How well do first-principles methods describe tetragonal Lu2Ge2O7?

Lattice constant a
- calculated, r²SCAN: 6.725 Å
- experiment: 6.728 Å
- experiment: 6.72 Å
- experiment: 6.702 Å (diffraction)
- experiment: 6.728 Å (diffraction)

Volume
- calculated, r2SCAN+D3(BJ)-ATM: 12.5 Å³/atom
- calculated, GGA-PBEsol: 12.53 Å³/atom
- calculated, MACE-MPA-0 (machine-learned potential): 12.72 Å³/atom
- calculated, r²SCAN: 12.58 Å³/atom
- experiment: 12.57 Å³/atom (diffraction)
- experiment: 12.43 Å³/atom (diffraction)

Lattice constant c
- calculated, r²SCAN: 12.23 Å
- experiment: 12.225 Å
- experiment: 12.219 Å (diffraction)
- experiment: 12.205 Å
- experiment: 12.175 Å (diffraction)